First-principles data

TaNb2Mn (Immm) was studied in TM, where its cell volume per atom equals 16.0 A^3/atom.
Within SOGGA, Ca3N2 (P-3m1) (-1.2% (10-10) biaxial strain) is found to have a cell volume per atom of 16.7 A^3/atom.
Within r²SCAN, RuPtO4 (Cmmm) is found to have a heat of formation of -0.89 eV atom⁻¹.
Within PBEsol+SOC, Sr2CoAuP2 (P-6m2) (remark: doubtful) is found to have a total magnetic moment per atom of 0.20 μB per atom.
When unstrained ZnS (phase not stated) is measured, the band gap is 3.54 eV (bulk). Within MS0, 15R-ZnS (uniaxial ε_[1-100] = -4.5%, ε_⊥ = 0) is found to have a computed band-gap energy of 2.83 eV.
Within AM05, 2H-SiC (P63mc) (+1.2% shear strain between [11-20] and [1-100]) is found to have an E_strained − E_unstrained of 0.911 meV/atom and a shear stress τ of 2.358 GPa.
Cs2SrMgBi2 (P-4m2) was studied in HSE12 (remark: without LO-TO splitting), where its highest optical phonon frequency at Γ equals 180 cm⁻¹.
Within HSE, AlGa2PAs2 (I-4m2) (uniaxially strained by +2% along [100]) is found to have a computed band-gap energy of 1.95 eV.
Within r²SCAN, ZrNb3S8 (P-3m1) (remark: doubtful: it includes the strain energy of another functional's geometry) is found to have a heat of formation of -1.33 eV atom⁻¹.
Within r²SCAN, ZrTaZn4 (F-43m) is found to have a computed band-gap energy of 0.00 eV.
Ti4TaC4 (I4/m) was studied in DFT-LDA, where its heat of formation equals -0.90 eV atom⁻¹.
Within GGA-PBEsol, BaSr3Ag4In4 (Pm) is found to have a Debye temperature derived from elastic moduli of 165.2 K.
IrRhZn4Si2 (P-6m2) was studied in vdW-DF-cx, where its DOS within ~0.2 eV of E_F equals 0.186 states/eV per atom.
In the lab, La4Ti3O12 (R-3) shows an optical gap of 3.9 eV (at an unstated temperature, from a diffuse-reflectance Tauc plot, on a powder). La4Ti3O12 (R-3) (+2.25% biaxial strain in the (0001) plane, other dimensions held) was studied in r²SCAN, where its computed lowest direct bandgap equals 3.296 eV.
SnTe (R-3m) (+0.75% biaxial strain in the (0001) plane) was studied in rVV10, where its E_strained − E_unstrained equals 0.748 meV/atom and its mean in-plane stress σ_∥ (positive = tensile) equals 0.459 GPa.
Mn8SeTe7 (P3m1) (on the lattice of Zn8SeTe7) was studied in rVV10, where its DOS within ~0.4 eV of E_F equals 0.969 states/eV per atom, its degree of spin polarisation around E_F equals -57.61 % and its maximum atom-resolved spin moment equals 4.212 Bohr magnetons.